GGA-PBEsol run on tetragonal Sr₂GaTaN₄ (P4mm, tetragonal) finished: lattice constant a = 3.894 Å, lattice constant c = 7.872 Å, density = 6.705 g/cm³, mean distance to the nearest neighbour = 2.082 Å
GGA-PBEsol run on rhombohedral GdYBi₂ (R3̄m, rhombohedral), using the GdYSb₂ cell parameters (remark: doubtful: the average over energy may be far from the value at the Fermi level itself, and can even change the other way) finished: density of states within about 0.2 eV of the Fermi level = 0.187 states/eV per atom, mean Fermi velocity = 5.296 10⁵ m/s, spin polarisation near the Fermi level = -9.73 %
DFT-LDA run on TiN (titanium mononitride) finished: volume = 9.1 Å³ per atom [experiment: volume = 9.51 Å³/atom (diffraction)]
PET-OMAD-S (machine-learned potential) run on InZn4As3 (P4/mmm) finished: energy of formation = -0.05 eV per atom
GGA-PBE run on hexagonal Cr₂CN (P6̄m2, hexagonal), (101̄0) in-plane biaxial strain of +1.2% finished: density of states within about 0.2 eV of the Fermi level = 0.468 states/eV per atom
MACE-MPA-0 (machine-learned potential) run on hexagonal RuIr (P6̄m2, hexagonal) finished: volume = 14.1 Å³ per atom
GGA-PBEsol run on TaGa3 (I4/mmm) finished: energy of formation = -0.23 eV per atom
r²SCAN run on orthorhombic Ca₃Mn₂O₇ (Cmc2₁, orthorhombic), +3% uniaxial strain parallel to [001] (remark: doubtful) finished: hole mass (harmonic mean over directions) = 3.688 m_e